compound & space group & system & measured & functional & remark & result \\
\hline
PtPd2Ge4 & R-3m & Au substituting for Pt, 1 in 4 & - & PBEsol & - & density of electronic states g(E) within roughly 0.4 eV on either side of the Fermi level 0.346 states/eV per atom \\
Zr3CuAl3Ge2 & P-62m & Si substituting for Ge, 1 in 6 & - & LDA & - & density of electronic states g(E) within roughly 0.4 eV on either side of the Fermi level 0.379 states/eV per atom \\
HfPd5Al & P4/mmm & - & - & SCAN & - & density of electronic states g(E) within roughly 0.4 eV on either side of the Fermi level 0.205 states/eV per atom \\
CdZn₃S₄ & Cm & - & Cd0.25Zn0.75S (alloy, P63mc): band gap 3.2 eV (film, optical absorption) & optB86b-vdW & - & calculated largest gap near EF 1.643 eV; calculated electronic gap between occupied and empty levels 1.643 eV \\
CrB-type LaGa(100) slab & - & 8.9 Å thick film & - & r²SCAN & - & mean nearest-neighbor separation 2.827 angstrom; z_max − z_min of the slab's atomic positions 6.899 angstrom; separation of the closest pair of atoms 2.556 angstrom \\
MgZn₅S₃Te₃ & P3m1 & iodine-for-sulfur substitution (IS) (next to 4 Zn), 1/9 substitution & - & TPSS & - & calculated largest gap near EF 0.620 eV; calculated electronic gap between occupied and empty levels 0.000 eV \\
Ba₂PdSn₆ & P3̄m1 & - & - & PBEsol & without LO-TO splitting & ω_max(Γ) 155 1/cm \\
YGaGe & P3m1 & neutral Ga-on-Ge antisite, 24-atom cell & - & HSE06 & - & density of electronic states g(E) within roughly 0.4 eV on either side of the Fermi level 0.160 states/eV per atom \\
Al₇P₂As₅ & Imm2 & neutral arsenic vacancy defect (VAs) (site 3 of 3), 28-atom simulation cell & - & optB88-vdW & - & total magnetization of the cell 0.954 μ_B; largest single-site spin moment (m_max) 0.061 μ_B \\
RhSbO4 & I41md & (100) surface, 9.8 Å film & - & HISS+SOC & - & E_vac − E_VBM 7.7 eV \\
Sr₃Pd & Cmcm & neutral palladium vacancy defect (VPd), 24-atom simulation cell & - & r²SCAN & - & density of electronic states g(E) within roughly 0.4 eV on either side of the Fermi level 0.758 states/eV per atom \\
AgAl₂Te₄ & P4̄2m & neutral nitrogen in an interstitial position (Nᵢ), vs. pure elements, 28 atoms/cell & - & HSE06 & doubtful: it includes the strain energy of another functional's geometry & ΔEf 0.9 eV \\
IrNiGe2Si2 & R-3m & neutral Ni vacancy, 24-atom cell & - & PBEsol & - & density of electronic states g(E) within roughly 0.4 eV on either side of the Fermi level 0.315 states/eV per atom \\
Nb4Ru4CN3 & I4mm & - & - & PET-OMat-S (machine-learned potential) & - & B0 277 GPa \\
GeS₂ & Fdd2 & zinc-for-germanium substitution (ZnGe) (site 1 of 2), 1/12 substitution & undoped GeS2 (phase not stated): band gap 3.4 eV & DD-RSH-CAM & - & calculated largest gap near EF 3.744 eV; calculated electronic gap between occupied and empty levels 3.744 eV \\
Sr₂GaNbO₆ & I4/m & - & - & r²SCAN & doubtful & electron band mass 1.46 m_e \\